DFT results

crystal  symmetry  case  method  remark  average volume per atom [Å³ per atom]  lab value
ZrMoN2  P-3m1  -  DFT (PBE)  -  11  -
CoPS₃  C2/m  -  rev-vdW-DF2  -  17  -
K₂NaAlF₆  Fm3̄m  (111) plane strained biaxially by +0.75%  MACE-MPA-0+D3(BJ) (machine-learned potential)  -  14  unstrained K2NaAlF6 (Fm-3m): volume 13.36 Å³/atom (diffraction)
TaNbCN  P3m1  [0001] axis strained uniaxially by -1.5%  DFT (PBEsol)  -  13  -
Mg₃CdZn₂O₆  Cm  -  DFT (PBE)  -  13  -
CuRuMoNi  F4̄3m  -  PET-OMat-S (machine-learned potential)  -  13  -
InAl3O6  Cm  +1.6% biaxial strain in the (001) plane  SevenNet-l3i5 (machine-learned potential)  -  11  -
SrBaRu₂O₆  P4/mmm  -  MACE-MPA-0 (machine-learned potential)  -  13  -
WTaSe₃Te  P3m1  (0001) plane strained biaxially by -1.2%  rev-vdW-DF2  -  22  -
Sn₄PbS₃Te₂  R3m  -  PET-OMat-S (machine-learned potential)  -  28  -
Pd₂GeSi  C222  -  SevenNet-l3i5 (machine-learned potential)  doubtful: it relaxed to a cell whose proportions differ from the given one's by over 8%  16  -
ZrTiN₂  R3̄m  -  DFT (PBEsol)  -  11  -
Zr2TiGeO8  Cm  +2% biaxial strain in the (100) plane  DFT (LDA)  -  13  -
Cu₇Al₂Ga₂  P6̄m2  -  DFT (PBE)  -  14  -
WMoIrPt  Pmm2  [001] axis strained uniaxially by +2%  DFT (PBE)  -  15  -
Mo₂Se₃Te  P3m1  -  PBE+D3(BJ)  -  21  -
AlGaN2  R-3m  -  DFT (PBE)  -  9  -
ScIn₂AlO₆  Cm  [100] axis strained uniaxially by -0.5%  MACE-MPA-0 (machine-learned potential)  -  13  -
Li6CSe  P-6m2  -  PET-MAD-S 1.6 (machine-learned potential)  -  13  -
moissanite-6H (SiC)  -  -  RPBE  -  11  volume 10.36 Å³/atom (6-layer polytype, diffraction)
zinc-blende AlAs  F-43m  +2% biaxial strain in the (111) plane  PET-MAD-S 1.6 (machine-learned potential)  -  24  unstrained AlAs (F-43m): volume 22.67 Å³/atom (diffraction)
BaLuO₂I  Cmcm  -  DFT (PBEsol)  -  24  -
Ga5AlP6  C222  -  GFN1-xTB (tight binding)  -  22  -
TaZrSe₄  P2/m  -  PBE+D3(BJ)  -  22  -
InGa₇P₈  P3m1  (0001) plane strained biaxially by +3%  DFT (LDA)  -  21  -
Co₂NiSi₆  P3̄m1  -  GFN1-xTB (tight binding)  -  14  -
InGaTe2  R3m  -  PBE+D3(BJ)  -  32  -
BaCaBi  I4/mmm  -  DFT (PBEsol)  -  36  -
Co₃NiSi₈  Cmmm  (001) plane strained biaxially by -3%  GFN1-xTB (tight binding)  -  13  -
Pb₃Si  P4̄m2  -  PET-OMAD-S (machine-learned potential)  -  35  -
NiCuAl₅  R3m  -  PET-OMat-S (machine-learned potential)  -  14  -
Sc2Hf5ZrN2  Amm2  -1.5% biaxial strain in the (100) plane  DFT (PBE)  -  18  -